First-principles data

Within TPSS, Sb on the Si site in beta-Si₃N₄ (1 in 12) (remark: doubtful: the moment doesn't fit the electron count, so bands are partly filled on this k-mesh) is found to have a total magnetization of the cell of 0.500 μ_B and a maximum site-projected spin moment of 0.106 μ_B. The (001) surface of TiMoSi [Pnma] (12.0 Å film) was studied in hybrid DFT (HSE06), where its calculated band gap Eg equals 0.00 eV. a Rh₆Al₂B(111) slab [Fm3̄m, #225] (9.0 Å film) was studied in DFT-PBEsol, where its surface energy γ equals 2.15 J/m^2. Within r2SCAN+SOC, an Ag₂HgSiSe₃Te(010) slab [Cm, #8] (16.7 Å film) is found to have an electron affinity of 4.77 eV. Within PET-OMAD-S (machine-learned potential), SnGe₃C [Cm, #8] is found to have a shear sound speed (polycrystalline) of 2.594 km/s and a Debye temperature from elastic wave velocities of 319.7 K. Cd₂₅Fe₂S₂₇ [R3m, #160] (far pair) was studied in DFT (r2SCAN) (remark: doubtful: the reference from which the result counts may be unsound), where its pair interaction energy (negative = attractive) equals -0.177 eV. Within r2SCAN+rVV10, YSc₂InN₄ [P2/m, #10] is found to have a hole effective mass (harmonic mean over directions) of 0.440 m0. Au substituting for Sn in Sr2SnO4 [P42/ncm] (1 in 4) was studied in r2SCAN0 (remark: doubtful: the run may have ended in a false, metastable or unconverged electronic or spin state), where its calculated largest energy gap near the Fermi level equals 1.140 eV, its calculated HOMO-LUMO gap equals 0.000 eV, its total magnetization of the cell equals 0.500 μ_B and its maximum site-projected spin moment equals 0.234 μ_B. In the lab, undoped Sr2SnO4 (Cmce) shows an optical gap of 4.6 eV (roughly, at an unstated temperature, by optical absorption). Within DFT (LDA), Ni3Se4O10Cl2 [C2/m] (remark: not the ground state) is found to have a maximum site-projected spin moment of 1.513 μ_B. Within MACE-MPA-0 (machine-learned potential), YScCS [R3m, #160] is found to have an elastic tensor component C44 of 93.01 GPa, a νH of 0.215, a longitudinal acoustic velocity (polycrystalline average) of 7.143 km/s, a shear sound speed (polycrystalline) of 4.302 km/s and a Debye temperature from elastic wave velocities of 549.7 K. Within DFT-PBEsol, a neutral missing C atom (next to 2 Nb) in Y₂Nb₂C₃ [P1̄, #2] (35-atom cell, from the pure elements) is found to have a defect formation enthalpy ΔHf of 1.59 eV. A (112̄0)-oriented film of La₂SbSe (about 9 Å thick ({110} on the underlying cubic axes)) was studied in DFT-PBEsol, where its average DOS within approximately ±0.2 eV of the Fermi level equals 0.523 states/eV per atom. Within DFT-PBEsol, a neutral missing K atom in KNaHgTe₂ [I4̄m2, #119] (25-atom cell, from the pure elements) is found to have a defect formation enthalpy ΔHf of 2.67 eV. Ba₅Cr₅O₁₄ [P3̄m1, #164] was studied in DFT-PBEsol (remark: not the ground state), where its elastic tensor component C13 equals 65.44 GPa, its elastic tensor component C33 equals 238.3 GPa, its elastic tensor component C44 equals 38.09 GPa, its maximum site-projected spin moment equals 2.009 μ_B and its νH equals 0.309. When it is measured, the ordered moment is 1.4 μB (5-layer polytype, for Cr, 5 K, neutron powder diffraction). Within N12-SX, the (100) surface of Hg3STe2 [I-4m2] (8.9 Å film) is found to have an electron affinity of 4.17 eV. a LiBeN(001) slab [P2₁/c, #14] (7.1 Å film) was studied in DFT (r2SCAN), where its surface energy γ equals 2.63 J/m^2. Within DFT-PBEsol, a neutral missing H atom in CsAsH [C2/m, #12] (54-atom cell) (remark: doubtful: the moment doesn't fit the electron count, so bands are partly filled on this k-mesh) is found to have a total magnetization of the cell of 0.750 μ_B and a maximum site-projected spin moment of 0.153 μ_B. a Ca₂SiO₄(001) slab [C2/c, #15] (14.9 Å film) was studied in HISS, where its calculated band gap Eg equals 6.39 eV. A sheet of PtSe2 [R-3m] (1 layer) was studied in PET-OMAD-S (machine-learned potential) (remark: doubtful: it includes the strain energy of another functional's geometry), where its heat of formation equals -0.37 eV/atom. Within GFN1-xTB (tight binding), 3R-WS₂ [R3m, #160] (remark: doubtful: it relaxed to a cell whose proportions differ from the given one's by over 8%) is found to have a bulk modulus K of 62 GPa. Measurements on WS2 (P63/mmc) find a bulk modulus of 61 GPa. Within MS-B86bl, NiCu2Si [I-4m2] is found to have a calculated band gap Eg of 0.00 eV. Within HLE16, the (100) surface of Hf2N2Se [Immm] (3.6 Å film) is found to have an electron affinity of 4.13 eV. Ge substituting for In in Au2InAl3 [P-4m2] (1 in 4) was studied in vdW-DF3-opt2, where its ΔE_sub equals 0.30 eV. an Y₃ScAg₂(110) slab [P4/mmm, #123] (5.0 Å film) was studied in hybrid DFT (HSE06), where its calculated band gap Eg equals 0.00 eV.